Calculated properties

crystal & space group & system & expt. & functional & result \\
\hline
MgMoN2 & P63/mmc & -2% biaxial strain in the (0001) plane & - & DFT-PBEsol & theoretical energy gap 0.93 eV \\
hexagonal Ta2MoN3 (tantalum molybdenum nitride) & P-6m2, hexagonal & - & - & PET-MAD-S 1.6 (machine-learned potential) & modulus of rigidity (Hill average) 166.1 GPa; modulus of elasticity (Hill average) 413.4 GPa; elastic tensor component C11 518.4 GPa; elastic tensor component C12 166.7 GPa; elastic tensor component C13 110.9 GPa; elastic tensor component C33 610.5 GPa \\
tetragonal Cu-W-Al compound CuWAl6 & P4/mmm, tetragonal & - & - & DFT-r2SCAN & elastic tensor component C33 190.0 GPa; elastic tensor component C44 16.92 GPa; ν (Hill average) 0.385; longitudinal sound speed in the polycrystalline material 5.382 km s⁻¹; vt (polycrystal) 2.327 km s⁻¹; Debye temperature derived from elastic moduli 318.5 K \\
trigonal YGaN2 (yttrium gallium nitride) & P3m1, trigonal & -2% equibiaxial strain in (0001) & - & HSE06@PBE & theoretical energy gap 2.11 eV \\
zinc-blende GaAs & F-43m & -4.5% biaxial strain in the (001) plane & unstrained GaAs (F-43m): volume = 22.59 Å³/atom (diffraction) & GFN1-xTB (tight binding) & average volume per atom 22.9 Å³ per atom \\
AuCu3-type YPt3 & - & - & volume = 16.93 Å³/atom (diffraction) & PET-MAD-S 1.6 (machine-learned potential) & average volume per atom 17.3 Å³ per atom \\
fluorite CdF2 & Fm-3m & -3% uniaxial strain along [001] & unstrained CdF2 (Fm-3m): band gap = 8.0 eV (approximate value) & HSE06@PBE & theoretical energy gap 5.14 eV \\
hcp Cd & - & -1.5% equibiaxial strain in (10-10) & - & DFT-r2SCAN & average Fermi velocity 13.67 10⁵ m/s; Drude ħω_p (rms average over x, y and z) 7.974 eV; directionally averaged resistivity–mean free path product 12.12 10⁻¹⁶ Ω m²; direction-averaged in-plane stress σip (positive for tension) -1.671 GPa \\
ZnSe (zinc selenide) & - & - & band gap = 2.67 eV (cubic, 300 K) & LAK & theoretical energy gap 2.12 eV \\
fluorite-type BaCl2 & - & - & volume = 32.95 Å³/atom (diffraction) & PET-OMAD-S+D3(BJ) (machine-learned potential) & average volume per atom 30.7 Å³ per atom \\
B2 NiAl & - & - & volume = 11.96 Å³/atom (diffraction) & DFT-r2SCAN & average volume per atom 11.7 Å³ per atom \\
α-B & R-3m, rhombohedral & -2% equibiaxial strain in (0001) & unstrained B (α-rhombohedral, R-3m): a = 4.91, c = 12.57 Å; unstrained B (β-rhombohedral, R-3m): density = 2.35 g/cm³ (298 K, 99.5% purity) & DFT-PBEsol & length of lattice vector a 4.775 Å; c-axis length 12.53 Å; volumetric mass density 2.611 g/cm3; mean nearest-neighbor separation 1.706 Å; shortest B nearest-neighbour distance 1.660 Å; longest center-to-vertex distance in the B coordination polyhedron 1.929 Å \\